Simulation summary

1. Tl2WCl6 (I4/mmm, #139): r2SCAN+rVV10 volumetric mass density 5.73 g/cm^3, formation energy with respect to competing phases -32 meV per atom, cohesive energy Ec 3.54 eV atom⁻¹
2. CrTi2O5 (Cmcm, #63): r2SCAN+U mean atomic volume 11 A^3/atom [observed: CrTi2O5 (C2/c): volume 10.37 Å³/atom (diffraction)]
3. Cr2TaO6 (P4_2/mnm, #136): DFT-r2SCAN maximum local magnetic moment 2.11 Bohr magnetons, μ0M 0.63 T, magnitude of the spin polarisation P at the Fermi energy 100 %
4. GaOI (Pca2_1, #29): r2SCAN+D4 volumetric mass density 4.89 g/cm^3, formation energy with respect to competing phases 45 meV per atom
5. Ag4Sn3Se5 (R3m): DFT-PBE mean atomic volume 25 A^3/atom
6. Cs2Nb3O5Cl7 (C2/c, #15): r2SCAN+rVV10 compression modulus 35 GPa
7. FeTa2MoO8 (Imm2, #44): r2SCAN+U volumetric mass density 7.65 g/cm^3, formation energy with respect to competing phases 36 meV per atom
8. Gd9O6N5 (P2/m, #10): DFT-PBE maximum local magnetic moment 6.84 Bohr magnetons, μ0M 0.26 T, energy change from FM to the most stable non-FM ordering -7 meV per magnetic atom
9. K4V2O7 (C2/m), no spin: r2SCAN+U mean atomic volume 17 A^3/atom
10. CaU2N4 (R-3m, #166): a search for the first reaction (r2SCAN), in part estimated by learned potentials (remark: the crystal is unstable) −ΔE for reaction with Fe(s) 0.11 eV atom⁻¹
11. Co10Ge3O16 (R-3m, #166): r2SCAN+U+rVV10 volumetric mass density 5.99 g/cm^3, formation energy with respect to competing phases -7 meV per atom
12. Li5Fe2Si2O9 (P-1, #2): r2SCAN+U net magnetic moment μ 0.0 μB/atom
13. Li2ZnTiO4 (C222_1, #20): DD-r2SCANH with spin-orbit coupling smallest vertical gap relative to the band gap Eg, both from DD-r2SCANH 0.06 eV
14. GaCrSe3 (Pnma): DFT-r2SCAN net magnetic moment μ 0.0 μB/atom
15. WBe4C3 (P6_3/mmc, #194): r2SCAN+rVV10 mean atomic volume 8 A^3/atom
16. Fe3Co4Ga (Im-3m), double counting: fixed, kelvin: 600: PBEsol+DMFT at 600 K with a fixed double counting relative DMFT spectral weight of the magnetic ions at the poorer gap edge (taken as 0 for no gap or a gap set by a wide band) 0.0 %